[GFN1-xTB (tight binding)] ordered Ga0.6Al0.4As (#119), -2% biaxial strain in the (001) plane: atomic volume = 23 Å3/atom
[MACE-MPA-0 (machine-learned potential)] Pt2Se5TeZr (#8): atomic volume = 27 Å3/atom
[PBEsol] Br4CsLi2Tl (#121): ρ_calc = 4.288 g/cm3, avg. NN distance rNN = 2.831 Å, cell length a = 7.454 Å, c-axis lattice parameter = 9.350 Å, ⟨dNN⟩ (Li site, 2-fold coordination) = 2.651 Å
[PBEsol] Be2Cd4HgMgTe8 (#44): atomic volume = 31 Å3/atom
[MACE-MPA-0 (machine-learned potential)] Cd3Hg2Se4Te (#44): Hill shear modulus = 13.25 GPa, E_VRH = 35.58 GPa, ν (Hill average) = 0.343, longitudinal wave velocity of the polycrystalline aggregate = 3.000 km/s, vt (polycrystal) = 1.465 km/s, θD^el = 154.7 K
[r2SCAN] AlCu2Ta (#123) (remark: without LO-TO splitting): highest Γ-point phonon frequency = 299 1/cm
[optB88-vdW] Hg3PbSSe3 (#156), -4.5% biaxial strain in the (0001) plane: energy difference ΔE with respect to the unstrained lattice = 24.90 meV atom⁻¹, avg. in-plane stress (+ = tension) = -2.844 GPa
[MACE-MPA-0 (machine-learned potential)] Cu3FeNi4 (#123): atomic volume = 11 Å3/atom
[PET-OMat-S (machine-learned potential)] B1 burnt lime: Hill shear modulus = 72.17 GPa, E_VRH = 177.1 GPa, C11 = 204.1 GPa, C12 = 59.88 GPa, C44 = 72.22 GPa, ν (Hill average) = 0.227 [measured: shear modulus 74 GPa (rock salt, 273 K, Hill average of single-crystal constants, ultrasonic pulse), Young's modulus 181 GPa (polycrystal, 273 K), C11 221.89 GPa (rock salt, 298 K, sound velocities), C12 57.67 GPa (single crystal, 300 K, resonant ultrasound spectroscopy), C44 81 GPa (NaCl type, single crystal, 298 K, adiabatic), Poisson's ratio 0.21 (300 K, isotropic average from elastic moduli)]
[r2SCAN] Li12As2BiP (Imm2): calculated band-gap energy = 0.7 eV
[MACE-MPA-0 (machine-learned potential)] Ca2In9La (#139), I4/mmm order with 67% unlike pairs: atomic volume = 27 Å3/atom
[PBEsol] SrNiSeO6 (P312), on the lattice of SrNiTeO6: Hill shear modulus = 49.57 GPa, E_VRH = 123.3 GPa, C11 = 196.1 GPa, C12 = 57.07 GPa, C13 = 34.70 GPa
[OFR2] S8Sn3Ta (#164), -1.5% biaxial strain in the (0001) plane, other dimensions held: density of states within about 0.4 eV of the Fermi energy = 0.165 states/eV per atom
[PBEsol] Mo2S4V (#12), +1.2% uniaxial strain along [001]: largest S–ligand distance in the first coordination shell = 2.557 Å, average transverse strain = -0.332 %
[PET-OMat-S (machine-learned potential)] GaMgNi (#107): Hill shear modulus = 39.99 GPa, E_VRH = 102.9 GPa, C11 = 114.3 GPa, C12 = 82.46 GPa, C13 = 60.32 GPa, C33 = 97.67 GPa
[MS0] Au6InSb (#25) (remark: doubtful: the k-mesh, or the interpolation on it, may be too coarse): density of states within about 0.2 eV of the Fermi energy = 0.298 states/eV per atom
[HSE12] BiCsInK (#160): calculated band-gap energy = 0.7 eV
[PBEsol] elpasolite Cs2NaYBr6 (Fm-3m), -0.8% biaxial strain in the (001) plane (remark: without LO-TO splitting): highest Γ-point phonon frequency = 207 1/cm
[r2SCAN+rVV10] HfNbS3Te (#156), +0.75% uniaxial strain along [1-100]: average transverse strain = -0.155 %
[r2SCAN] Co2Cu5Ni5 (C2/m), +1.5% biaxial strain in the (001) plane: largest Cu–ligand distance in the first coordination shell = 2.571 Å, relative change in the (001) interplanar spacing = -1.930 %
[PBEsol] Th3P4-type trihafnium tetranitride, -3% biaxial strain in the (110) plane: atomic volume = 10 Å3/atom [measured: unstrained Hf3N4 (I-43d): volume 10.75 Å³/atom (diffraction)]
[r2SCAN+rVV10] CdI2O2Sn2 (#12): electron effective mass = 0.37 m0
[optPBE-vdW] Na2Mn3Cl8 (R-3m), spins parallel: magnetization M = 1.2 μB per atom
[PBEsol] InMg2N (#166): atomic volume = 17 Å3/atom